When TiRh3 (Pm-3m) is measured, the volume is 13.96 Å³/atom (diffraction). HISS+SOC predicts that L12 TiRh3 has a volume of 13.6 Å³ per atom.
GGA-PBEsol predicts that monoclinic NaAg2TiF7 (space group #8) has a bulk modulus of 42 GPa.
MACE-MPA-0+D3(BJ) (machine-learned potential) gives monoclinic CuAgN2C2O2 (space group #12) (remark: doubtful: it relaxed to a cell whose proportions differ from the given one's by over 8%) a volume of 14.2 Å³ per atom.
GFN1-xTB (tight binding) predicts that orthorhombic InGa4P3As2 (space group #44) has a bulk modulus of 67 GPa.